DFT results

Formula, Symmetry, System, Theory, Cell volume per atom [Å³/atom], expt.
AlMo4, I4/m, -, mBEEF, 15.2, -
ZrCuIn, "F-43m, no. 216", -, r2SCAN, 19.9, -
CuBC4N4, "P-43m, no. 215", uniaxial strain ∥ [001]: -3%, HSE06, 16.0, -
PbSn2S3, "Immm, no. 71", -, LDA, 23.8, -
ZnO2, "Pa-3, no. 205", -, r2SCAN, 9.6, -
IrRu, "Pmmn, no. 59", -, r2SCAN+rVV10, 13.7, -
La6Cu3Ni, "Amm2, no. 38", -, PET-OMAD-S (machine-learned potential), 24.4, -
WC-type NbN, "P-6m2, no. 187", at p = 5 GPa, r2SCAN+rVV10, 10.9, NbN (P-6m2) at ambient pressure: volume 10.44 Å³/atom (diffraction)
Sc3ZnN, Pm-3m, -, PET-OMAD-S (machine-learned potential), 16.5, -
AlN, -, "(10-10) biaxial strain, ε = -1.2%", r2SCAN, 10.2, unstrained AlN (P63mc): volume 10.43 Å³/atom (diffraction)
HfZn3, "Pm-3m, no. 221", -, SOGGA, 15.5, -
ordered Mg0.75Zn0.25O, "Pmm2, no. 25", at p = 12 GPa, PBEsol, 10.3, -
Ga3Al3N5As, "P3m1, no. 156", -, PET-MAD-S 1.6 (machine-learned potential), 12.4, -
Ga2B2As3Sb, "R3m, no. 160", -, PBEsol, 19.1, -
ordered HgS0.4Se0.4Te0.2, "I-4m2, no. 119", -, PBEsol, 28.4, -
ordered SbScSe0.5S1.5Te, "Cm, no. 8", -, r2SCAN+D3(BJ), 26.3, -
TiSi5Mo2Ru4, "I4/mmm, no. 139", -, SevenNet-0 (machine-learned potential), 13.3, -
ordered KNa0.5Li0.5S0.5Se0.5, "Pmm2, no. 25", "(100) biaxial strain, ε = +1%", PBEsol, 25.1, -
PtAs, "P-3m1, no. 164", -, rMS-RPBEl, 19.3, -
CaMnSi2O6, "R-3, no. 148", uniaxial strain ∥ [11-20]: -2%, PBEsol, 12.4, unstrained CaMnSi2O6 (C2/c): volume 11.65 Å³/atom (diffraction)
Sr2SSe, R-3m, -, LDA, 27.3, -
LiSiNO, "Pmmn, no. 59", -, r2SCAN, 7.5, -
Cd2OS, P3m1, at 0.5 GPa, r2SCANh, 20.2, -
rocksalt InP, "Fm-3m, no. 225", "(110) biaxial strain, ε = -0.5%", LDA, 19.7, unstrained InP (F-43m): volume 25.41 Å³/atom (diffraction)